Calculations on a neutral Pd vacancy (next to 4 Se and 2 Te) in Pd2TeSe3 (Pc) (24-atom cell) with PBE yield a near-Fermi-level density of states (DOS, window half-width ≈ 0.4 eV) of 0.581 states/eV per atom.
Calculations on hcp hafnium (10-10) (film thickness 16.6 Å) with PW91 yield a near-Fermi-level density of states (DOS, window half-width ≈ 0.2 eV) of 1.095 states/eV per atom.
With PBEsol, we obtain for fluorite-type platinum dialuminide (111) (Fm-3m) (film thickness 6.8 Å) a near-Fermi-level density of states (DOS, window half-width ≈ 0.2 eV) of 0.464 states/eV per atom.
Calculations on CuTiSn (10-10) (P6_3mc) (film thickness 11.5 Å) with PBE yield a surface energy of 1.3 J/m².
With PBEsol, we obtain for CoPt2Ni (110) (Pmmm) (film thickness 4.3 Å) a near-Fermi-level density of states (DOS, window half-width ≈ 0.2 eV) of 1.523 states/eV per atom, a spin polarisation in the vicinity of the Fermi level of -56.08 % and a maximum local spin moment of 2.099 μB.
With HSE06@PBE, we obtain for Cd2SSe (P3m1) a calculated Eg of 1.5 eV.
With r2SCAN+D3(BJ), we obtain for Ag substituting for Ge in MgGePb2N4 (I-4) (1 in 4) (remark: doubtful: it includes the strain energy of another functional's geometry) an energy of substitution of 3.8 eV.
With r2SCAN, we obtain for Bi substituting for Se (next to 3 Ge) in GeSb2Se4 (R3m) (1 in 16) (remark: doubtful: it includes the strain energy of another functional's geometry) an energy of substitution of 1.1 eV.
Calculations on Ga6BiPO14 (R3m) with PBE yield a ρ_calc of 5.484 g/cc, an average nearest-neighbour interatomic distance of 1.829 Å, a lattice constant a of 8.300 Å, a length of lattice vector c of 13.43 Å, an average bond length from P to its 4 closest atoms of 1.558 Å and an average bond length from Bi to its 4 closest atoms of 2.005 Å.
Calculations on a strontium dopant on a potassium site in KAgO2 (Cmcm) (doped with 25% strontium) with RPBE yield a total spin magnetic moment of the cell of 0.903 μB and a maximum local spin moment of 0.165 μB.
Calculations on Al4As3P (P-43m) with PBEsol yield a me* of 0.30 m_0.
With LDA, we obtain for CuSnO2 (Pm) a lattice constant a of 4.467 Å, a b-axis length of 3.244 Å and a length of lattice vector c of 10.44 Å.
Calculations on TiCrTa2O8 (Imm2) with PBEsol yield a net magnetic moment μ of 0.3 μ_B/atom.
As measured, Cd (phase not stated) has a mean surface energy of 0.67 J/m² (573 K). Calculations on hcp cadmium metal (0001) (P6_3/mmc) (film thickness 5.6 Å) with PBE (remark: doubtful: it includes the strain energy of another functional's geometry) yield a surface energy of 0.2 J/m².
With PBE, we obtain for AgCu3O2 (R-3m) a me* of 0.96 m_0.
Calculations on an iron dopant on a molybdenum site in MoSe2 (molybdenum diselenide) (P6_3/mmc) ((0001)-oriented, in-plane biaxial strain of -3%, 1 of 8 sites doped) with PBE+D3(BJ) yield a lattice constant a of 3.180 Å, a length of lattice vector c of 12.84 Å, a ⟨d⟩ from the doped site to its 6 NNs of 2.445 Å and a ΔV_atom/V_atom of -0.297 %.
Calculations on Ni2Au2In3Sn3 (P3m1) with MACE-MPA-0 (machine-learned potential) yield an enthalpy of formation of -0.2 eV per atom.
In experiments on Ti5Si3 (P63/mcm), a = 7.465 Å (hexagonal). With r2SCAN, we obtain for Ti5Si3 (pentatitanium trisilicide) (P6_3/mcm) a lattice constant a of 7.450 Å and a length of lattice vector c of 5.118 Å.
With PBEsol, we obtain for a tellurium dopant on a sulfur site in a sheet of B6C3SeS2 (1 in every 6 substituted) (remark: doubtful) an E_vac − E_CBM of 3.8 eV.
Calculations on In substituting for Zn in Li4Zn4As3P (P-43m) (1 in 8) with r2SCAN yield a lattice constant a of 5.942 Å, a ⟨d⟩ from the doped site to its 4 NNs of 2.673 Å and a ΔV_atom/V_atom of 4.471 %.
Calculations on NiZrP2 (P4/nmm) with PBE yield an enthalpy of formation of -1.0 eV per atom.
With PBEsol, we obtain for a neutral Ti vacancy in TiTaNb2C4 (P4mm) (32-atom cell, from the pure elements) a formation enthalpy of 6.4 eV.
Experimentally, TaNb (alloy, Im-3m) has a Debye temperature of 260 K (calorimetric, low-temperature specific heat). Calculations on TaNb (Pm-3m) with optB88-vdW yield an isotropic aggregate VS of 1.829 km/s and a Debye temperature from elastic constants of 234.6 K.
Calculations on TiSn3O8 (R-3) with PBEsol yield an average volume per atom of 11 Å3/atom.